We ran DFT-PBEsol on Ca3ZnO4 (#65) and found that its Debye temperature from elastic wave velocities is 532.2 K.
When AlGaPSb (Pmc21) is calculated with DFT (LDA) (remark: doubtful: the gap is so narrow that the bands may be inverted), the direction-averaged hole mass mh (harmonic mean) is 0.195 m₀.
When IrCu2Ga (P4/mmm) is calculated with DFT-PBEsol, the bulk modulus K is 206 GPa.
When Zn3GeAl (#186) is calculated with DFT-r2SCAN, the crystal density is 6.245 g/cm3, the avg. NN distance rNN is 2.713 Å, the cell parameter a is 2.888 Å, the unit-cell edge length c is 21.77 Å and the Ge-site bond length averaged over the 12 nearest neighbours is 2.845 Å.
We ran BEEF-vdW on SnGe2C (R3m) (at 2 GPa) and found that its density of electronic states g(E) within roughly 0.2 eV on either side of the Fermi level is 0.070 states/eV per atom.
We ran DFT-PBEsol on Ga3AlPAs3 (#25) (-0.75% [010] uniaxial strain) (remark: without LO-TO splitting) and found that its highest phonon wavenumber at q = 0 (without LO–TO splitting) is 412 cm-1.
We ran SevenNet-0+D3(BJ) (machine-learned potential) on RbNa2SbO4 (#121) and found that its V/N is 17.2 Å³ per atom.
We ran DFT-PBEsol on Sn2Ge3C (P3m1) (+2.4% biaxial strain in the (10-10) plane) and found that its V/N is 23.0 Å³ per atom.
We ran DFT (LDA) on TiSnS3Se (#6) (P = 4 GPa) and found that its density of electronic states g(E) within roughly 0.2 eV on either side of the Fermi level is 0.269 states/eV per atom.
We ran DFT-r2SCAN on RuPdGe2 (#123) and found that its V/N is 14.6 Å³ per atom.
When Sc2PbHfO6 (#146) (at the lattice parameters of Sc2PbTiO6) is calculated with DFT-PBEsol, the lowest optical-branch frequency at the BZ center (negative for an imaginary mode) is 89.75 cm-1, the mean electronic dielectric constant ε∞ is 5.505, the static refractive index n(0) averaged over directions is 2.346 and the optical birefringence (extraordinary minus ordinary) is -0.053.
We ran DFT-r2SCAN on Ti2TaAl5 (#139) and found that its cell parameter a is 3.930 Å, its unit-cell edge length c is 16.37 Å, its crystal density is 5.405 g/cm3 and its avg. NN distance rNN is 2.761 Å.
When LaZnSi (#129) is calculated with HISS, the density of electronic states g(E) within roughly 0.2 eV on either side of the Fermi level is 0.688 states/eV per atom, the Hill shear modulus is 22.83 GPa, the E_Hill is 60.18 GPa, the c11 is 76.68 GPa, the c12 is 37.21 GPa and the c13 is 42.68 GPa.
When CaTa2O6 (P4/mmm) is calculated with SOGGA, the heat of formation is -2.99 eV/atom.
When MgTa2O6 (P42/mnm) (-1.5% biaxial strain in the (001) plane) is calculated with RS-DDH, the calculated lowest direct bandgap is 5.087 eV. In the lab, MgTa2O6 (P42/mnm) shows an optical gap of 4.28 eV (at an unstated temperature, from the absorption edge in transmission, on a single crystal).
When BaB2SiTe6 (#1) is calculated with optB86b-vdW (remark: doubtful), the direction-averaged hole mass mh (harmonic mean) is 0.470 m₀.
When B2NP (#31) is calculated with GFN1-xTB (tight binding), the longitudinal sound speed in the polycrystalline material is 12.37 km/s, the transverse elastic wave velocity in the polycrystal is 7.737 km/s and the Debye temperature from elastic wave velocities is 1228 K.
We ran DFT-HSE06 on BaRh2GeAs (#107) (biaxially strained by +3% in the (001) plane) and found that its lowest optical-branch frequency at the BZ center (negative for an imaginary mode) is 76.82 cm-1.
When Lu2Pd2Ge (#71) is calculated with PBEsol+DMFT, the largest persistent d-electron local moment in the paramagnet is 0.000 μ_B, the maximum short-time (τ = 0) d-shell moment is 0.760 μ_B and the quasiparticle mass renormalization is 1.008.
When Y2PdAg (#225) is calculated with BEEF-vdW, the heat of formation is -0.58 eV/atom.
We ran HISS on MnCo2Pt (#123) and found that its V/N is 13.8 Å³ per atom.
We ran DFT-PBEsol on PdSi2 (#140) and found that its density of electronic states g(E) within roughly 0.2 eV on either side of the Fermi level is 0.362 states/eV per atom, its Hill shear modulus is 34.01 GPa, its E_Hill is 94.94 GPa, its c11 is 273.1 GPa, its c12 is 90.67 GPa and its c13 is 102.0 GPa.
We ran SevenNet-l3i5 (machine-learned potential) on Ta4VN5 (P-6m2) (remark: without LO-TO splitting) and found that its highest phonon wavenumber at q = 0 (without LO–TO splitting) is 673 cm-1.
We ran MGGAC on LaYPd4Al2 (P-6m2) and found that its density of electronic states g(E) within roughly 0.2 eV on either side of the Fermi level is 0.530 states/eV per atom.
We ran TPSSh on CaZn4Se5 (#119) and found that its calculated energy band gap is 2.15 eV.
When CuMoO4-III (biaxially strained by -1.5% in the (010) plane) is calculated with DFT-PBEsol (remark: not the ground state; without LO-TO splitting), the highest phonon wavenumber at q = 0 (without LO–TO splitting) is 838 cm-1.
We ran DFT-r2SCAN on PbZrP2O8 (#164) (remark: without LO-TO splitting) and found that its highest phonon wavenumber at q = 0 (without LO–TO splitting) is 1195 cm-1.
We ran DFT-r2SCAN on TiNi2 (#227) (-1.6% [001] uniaxial strain) and found that its V/N is 12.2 Å³ per atom.
We ran DFT-r2SCAN on PdCu2 (#139) and found that its electron-phonon resistivity at 300 K is 2.1 uOhm cm.
When HfRu2Ti (P4/mmm) is calculated with mBEEF (remark: doubtful), the Fermi-surface average of vF is 7.179 10⁵ m/s.
When Cu2AlBSe4 (I-4) is calculated with B3LYP, the calculated lowest direct bandgap is 2.973 eV.
When MgZrN2 (#166) (P = 5 GPa) is calculated with DFT-PBEsol, the V/N is 11.0 Å³ per atom.